Compound & Symmetry & Method & Remark & Result & observed \\
\hline
TcBr3 & P63/mcm & r2SCAN+rVV10 & - & maximum local magnetic moment 1.46 μB; magnetisation μ$_{0M}$ 0.00 T; min(E$_{non}$-FM) − E$_{FM}$ -53 meV per magnetic atom & - \\
WFeO$_{4}$ & #7 & r2SCAN+U & the magnetic order is undecided & maximum local magnetic moment 3.46 μB; magnetisation μ$_{0M}$ 0.62 T; min(E$_{non}$-FM) − E$_{FM}$ 0.0 meV per magnetic atom & WFeO4 (P2/c): ordered moment = 4.75 μB (for Fe, at 30 K, by neutron diffraction, on a powder) \\
monoclinic FePO$_{4}$ & - & r2SCAN+U & - & maximum local magnetic moment 3.90 μB; magnetisation μ$_{0M}$ 0.00 T; min(E$_{non}$-FM) − E$_{FM}$ -29 meV per magnetic atom & FePO4 (Pnma): ordered moment = 4.15 μB (for Fe, at 2 K, by neutron diffraction, on a powder) \\
ZnFeO2 & C2/m & r2SCAN+U & - & maximum local magnetic moment 3.47 μB; magnetisation μ$_{0M}$ 0.00 T; min(E$_{non}$-FM) − E$_{FM}$ -5.5 meV per magnetic atom & - \\
Mn$_{3}$Ca$_{4}$O$_{8}$ & #22 & r2SCAN+U & the magnetic order is undecided & maximum local magnetic moment 4.25 μB; magnetisation μ$_{0M}$ 0.19 T; min(E$_{non}$-FM) − E$_{FM}$ -8 meV per magnetic atom & - \\
ThMnSb2 & P4/nmm & r2SCAN & the magnetic order is undecided & maximum local magnetic moment 3.85 μB; magnetisation μ$_{0M}$ 0.42 T; magnitude of the spin polarization at the Fermi level 74 %; min(E$_{non}$-FM) − E$_{FM}$ 0.5 meV per magnetic atom & - \\
Fe$_{2}$YO$_{4}$ & #10 & r2SCAN+U & - & maximum local magnetic moment 3.86 μB; magnetisation μ$_{0M}$ 0.00 T; min(E$_{non}$-FM) − E$_{FM}$ -65 meV per magnetic atom & - \\
YEuN$_{2}$ & #129 & r2SCAN & - & maximum local magnetic moment 6.20 μB; magnetisation μ$_{0M}$ 1.14 T; magnitude of the spin polarization at the Fermi level 100 %; min(E$_{non}$-FM) − E$_{FM}$ 5 meV per magnetic atom & - \\
CdV$_{2}$O$_{10}$P$_{2}$ & #43 & r2SCAN+U & the magnetic order is undecided & maximum local magnetic moment 0.74 μB; magnetisation μ$_{0M}$ 0.14 T; min(E$_{non}$-FM) − E$_{FM}$ 0.0 meV per magnetic atom & - \\
Ni$_{3}$Co$_{2}$YP$_{3}$ & #63 & r2SCAN & - & maximum local magnetic moment 0.70 μB; magnetisation μ$_{0M}$ 0.15 T; magnitude of the spin polarization at the Fermi level 9 %; min(E$_{non}$-FM) − E$_{FM}$ 5 meV per magnetic atom & - \\
TiLaSi & #139 & PBE & - & maximum local magnetic moment 0.61 μB; magnetisation μ$_{0M}$ 0.00 T; magnitude of the spin polarization at the Fermi level 0.0 %; min(E$_{non}$-FM) − E$_{FM}$ -7 meV per magnetic atom & - \\
FeMgCsTe$_{3}$ & #63 & HSE06 & - & maximum local magnetic moment 3.72 μB; magnetisation μ$_{0M}$ 0.00 T & - \\
double perovskite MoFeCa$_{2}$O$_{6}$ & - & r2SCAN+U & - & maximum local magnetic moment 3.46 μB; magnetisation μ$_{0M}$ 0.00 T; min(E$_{non}$-FM) − E$_{FM}$ -8 meV per magnetic atom & ordered moment = 4 μB (for Fe, neutron diffraction), net moment = 0.36 μB/atom (give or take 0.1, with Fe on 4% of the Mo sites, at 5 K, by SQUID magnetometry, on a polycrystal) \\
OsLi$_{4}$O$_{5}$ & #2 & r2SCAN & - & maximum local magnetic moment 0.75 μB; magnetisation μ$_{0M}$ 0.00 T; min(E$_{non}$-FM) − E$_{FM}$ -40.5 meV per magnetic atom & - \\
LiNiScS3 & P6322 & r2SCAN+rVV10 & - & maximum local magnetic moment 1.37 μB; magnetisation μ$_{0M}$ 0.00 T; min(E$_{non}$-FM) − E$_{FM}$ -131 meV per magnetic atom & - \\
Mn2Fe8C & Cmmm & r2SCAN & - & maximum local magnetic moment 3.01 μB; magnetisation μ$_{0M}$ 2.44 T; magnitude of the spin polarization at the Fermi level 58 %; min(E$_{non}$-FM) − E$_{FM}$ 34 meV per magnetic atom & - \\
ScMnCsSe$_{3}$ & #63 & r2SCAN+rVV10 & - & maximum local magnetic moment 4.05 μB; magnetisation μ$_{0M}$ 0.00 T; min(E$_{non}$-FM) − E$_{FM}$ -99 meV per magnetic atom & - \\
Gd$_{2}$NBr$_{2}$ & #166 & r2SCAN+rVV10 & - & maximum local magnetic moment 7.02 μB; magnetisation μ$_{0M}$ 1.48 T; magnitude of the spin polarization at the Fermi level 24 %; min(E$_{non}$-FM) − E$_{FM}$ 0.0 meV per magnetic atom & - \\
Fe$_{2}$P$_{2}$O$_{7}$ & #12 & r2SCAN+U & - & maximum local magnetic moment 3.48 μB; magnetisation μ$_{0M}$ 0.00 T; min(E$_{non}$-FM) − E$_{FM}$ -2 meV per magnetic atom & - \\
CoMg$_{3}$O$_{4}$ & #166 & r2SCAN+U & the magnetic order is undecided & maximum local magnetic moment 2.62 μB; magnetisation μ$_{0M}$ 0.47 T; min(E$_{non}$-FM) − E$_{FM}$ 0.0 meV per magnetic atom & - \\
NiMgLiF$_{6}$ & #35 & r2SCAN+U & the magnetic order is undecided & maximum local magnetic moment 1.73 μB; magnetisation μ$_{0M}$ 0.00 T; min(E$_{non}$-FM) − E$_{FM}$ -0.9 meV per magnetic atom & - \\
Sm4Fe3GeO12 & R-3 & HSE06 & 4f moments left out & maximum local magnetic moment 3.96 μB; magnetisation μ$_{0M}$ 0.00 T; min(E$_{non}$-FM) − E$_{FM}$ -111 meV per magnetic atom & - \\
MoFeLa$_{2}$O$_{6}$ & #14 & r2SCAN & - & maximum local magnetic moment 3.72 μB; magnetisation μ$_{0M}$ 0.18 T; min(E$_{non}$-FM) − E$_{FM}$ -201 meV per magnetic atom & - \\
FeCa$_{2}$SeCl$_{4}$ & #2 & r2SCAN+U+rVV10 & - & maximum local magnetic moment 3.43 μB; magnetisation μ$_{0M}$ 0.00 T & - \\
MnNbO3 & P-1 & r2SCAN+U & - & maximum local magnetic moment 4.13 μB; magnetisation μ$_{0M}$ 0.00 T; min(E$_{non}$-FM) − E$_{FM}$ -24 meV per magnetic atom & - \\
TcNb$_{4}$Eu$_{5}$O$_{20}$ & #15 & r2SCAN & the magnetic order is undecided & maximum local magnetic moment 6.14 μB; magnetisation μ$_{0M}$ 0.95 T; magnitude of the spin polarization at the Fermi level 100 % & - \\
hexagonal CsRuO3 & P-6m2, no. 187 & r2SCAN+rVV10 & - & maximum local magnetic moment 1.02 μB; magnetisation μ$_{0M}$ 0.00 T; min(E$_{non}$-FM) − E$_{FM}$ -142 meV per magnetic atom & - \\
Pd$_{2}$Mn & #62 & r2SCAN & - & maximum local magnetic moment 4.15 μB; magnetisation μ$_{0M}$ 0.00 T; magnitude of the spin polarization at the Fermi level 0.0 %; min(E$_{non}$-FM) − E$_{FM}$ -102 meV per magnetic atom & ordered moment = 4 μB (orthorhombic, powder, for Mn, sample with 32 at% Mn, neutron diffraction) \\
Mn$_{2}$BC & #63 & r2SCAN & - & maximum local magnetic moment 2.52 μB; magnetisation μ$_{0M}$ 0.00 T; magnitude of the spin polarization at the Fermi level 0.0 %; min(E$_{non}$-FM) − E$_{FM}$ -17 meV per magnetic atom & - \\
TaMn$_{2}$O$_{6}$ & #102 & r2SCAN+U & - & maximum local magnetic moment 3.28 μB; magnetisation μ$_{0M}$ 0.86 T; min(E$_{non}$-FM) − E$_{FM}$ 17.2 meV per magnetic atom & - \\
Mn$_{2}$O$_{4}$H & #4 & r2SCAN+U & - & maximum local magnetic moment 3.22 μB; magnetisation μ$_{0M}$ 1.33 T; magnitude of the spin polarization at the Fermi level 100 %; min(E$_{non}$-FM) − E$_{FM}$ 47 meV per magnetic atom & - \\
Fe2O3 & C2/m & r2SCAN+U & - & maximum local magnetic moment 3.91 μB; magnetisation μ$_{0M}$ 0.00 T; min(E$_{non}$-FM) − E$_{FM}$ -255 meV per magnetic atom & Fe2O3 (maghemite (γ)): saturation magnetisation = 0.528 T; Fe2O3 (α, R-3c): ordered moment = 4.9 μB (for Fe) \\